{"formula": "zircon-type holmium(III) phosphate", "xc": "BLYP", "volume per atom [Å3/atom]": 12.4, "experiment": "volume 11.86 Å³/atom (diffraction)"}
{"formula": "double perovskite TaAlCa2O6", "xc": "HSE06+D3", "volume per atom [Å3/atom]": 10.8}
{"formula": "Sr2SnS3F2", "sg": "Pnma", "xc": "LAK", "volume per atom [Å3/atom]": 21.6, "experiment": "volume 20.79 Å³/atom (diffraction)"}
{"formula": "Sb5O7I", "sg": "P21/c", "xc": "r2SCAN", "volume per atom [Å3/atom]": 20.0, "experiment": "volume 19.20 Å³/atom (diffraction)"}
{"formula": "Mn3Si", "sg": "Fm-3m", "xc": "PBE0", "volume per atom [Å3/atom]": 14.8, "experiment": "volume 11.71 Å³/atom (diffraction)"}
{"formula": "sodalite-type WAl6Ca4O16", "sg": "I-43m", "xc": "rev-vdW-DF2", "volume per atom [Å3/atom]": 15.4, "experiment": "volume 14.85 Å³/atom (diffraction)"}
{"formula": "rhombohedral silver tantalate", "sg": "R3c", "xc": "vdW-DF2", "volume per atom [Å3/atom]": 13.2, "experiment": "volume 12.10 Å³/atom (diffraction)"}
{"formula": "L21 AlHfNi2", "xc": "r2SCAN", "volume per atom [Å3/atom]": 13.8}
{"formula": "luberoite (Pt5Se4)", "xc": "r2SCANh", "volume per atom [Å3/atom]": 18.6, "experiment": "volume 18.35 Å³/atom (diffraction)"}
{"formula": "In3AgK2Se6", "sg": "C2/c", "xc": "BEEF-vdW", "volume per atom [Å3/atom]": 32.5, "experiment": "volume 29.69 Å³/atom (293 K, diffraction)"}
{"formula": "KSi2P3", "sg": "C2/c", "xc": "HSEsol", "volume per atom [Å3/atom]": 22.1, "experiment": "volume 22.44 Å³/atom (296 K, diffraction)"}
{"formula": "cobalt disulphide", "sg": "Pa-3", "xc": "BLYP", "volume per atom [Å3/atom]": 15.1, "experiment": "volume 14.16 Å³/atom (295 K, diffraction)"}
{"formula": "FeB-type zirconium monosilicide", "xc": "BEEF-vdW", "volume per atom [Å3/atom]": 17.7, "experiment": "volume 17.41 Å³/atom (diffraction)"}
{"formula": "V4GaS8", "sg": "F-43m", "xc": "BEEF-vdW", "volume per atom [Å3/atom]": 17.9, "experiment": "volume 17.34 Å³/atom (diffraction)"}
{"formula": "Gd3Ga5O12", "sg": "Ia-3d", "xc": "B3LYP", "volume per atom [Å3/atom]": 12.2, "experiment": "volume 11.87 Å³/atom (diffraction)"}
{"formula": "calcite-type zinc(II) carbonate", "xc": "HSE06", "volume per atom [Å3/atom]": 9.5, "experiment": "volume 9.39 Å³/atom (diffraction)"}
{"formula": "grossular garnet Al2Ca3Si3O12", "xc": "PBE0", "volume per atom [Å3/atom]": 10.4, "experiment": "volume 10.40 Å³/atom (273 K, diffraction)"}
{"formula": "L12 ScAl3", "sg": "Pm-3m", "xc": "HSE06", "volume per atom [Å3/atom]": 17.1}
{"formula": "beryllonite (sodium beryllium phosphate)", "sg": "P21/c", "xc": "RPBE", "volume per atom [Å3/atom]": 11.6, "experiment": "volume 10.74 Å³/atom (diffraction)"}
{"formula": "PdMn", "sg": "Pm-3m", "xc": "vdW-DF3-opt2", "volume per atom [Å3/atom]": 14.2, "experiment": "volume 15.63 Å³/atom (diffraction)"}
{"formula": "Cd4P2I3", "sg": "Pbca", "xc": "PBE", "volume per atom [Å3/atom]": 30.2, "experiment": "volume 28.83 Å³/atom (diffraction)"}
{"formula": "Al20V2La", "sg": "Fd-3m", "xc": "RPBE", "volume per atom [Å3/atom]": 17.2, "experiment": "volume 16.99 Å³/atom (diffraction)"}
{"formula": "geikielite (MgTiO3)", "sg": "R-3", "xc": "r2SCAN", "volume per atom [Å3/atom]": 10.2, "experiment": "volume 10.25 Å³/atom (diffraction)"}
{"formula": "Sn3Lu5", "sg": "P63/mcm", "xc": "PBEsol", "volume per atom [Å3/atom]": 25.5}
{"formula": "GdRh2Si2", "sg": "I4/mmm", "xc": "rVV10", "volume per atom [Å3/atom]": 16.9}
{"formula": "Ho2Ba3P4S16", "sg": "Pbcn", "xc": "r2SCAN0", "volume per atom [Å3/atom]": 25.1, "experiment": "volume 24.58 Å³/atom (293 K, diffraction)"}
{"formula": "D88 Zr5Si3", "xc": "PBE", "volume per atom [Å3/atom]": 19.3, "experiment": "volume 18.71 Å³/atom (diffraction)"}
{"formula": "Cd4As2I3", "sg": "Pa-3", "xc": "RPBE", "volume per atom [Å3/atom]": 34.8, "experiment": "volume 30.46 Å³/atom (diffraction)"}
{"formula": "monoclinic WO2", "sg": "P21/c", "xc": "r2SCAN0", "volume per atom [Å3/atom]": 10.9, "experiment": "volume 11.09 Å³/atom (diffraction)"}
{"formula": "AlB2-type VB2", "sg": "P6/mmm", "xc": "LAK", "volume per atom [Å3/atom]": 7.9, "experiment": "volume 7.82 Å³/atom (diffraction)"}
{"formula": "BaYb2CuO5", "sg": "Pnma", "xc": "HSEsol", "volume per atom [Å3/atom]": 12.9, "experiment": "volume 13.28 Å³/atom (diffraction)"}
{"formula": "YAG (Y3Al5O12)", "sg": "Ia-3d", "xc": "RPBE", "volume per atom [Å3/atom]": 11.4, "experiment": "volume 10.77 Å³/atom (293 K, diffraction)"}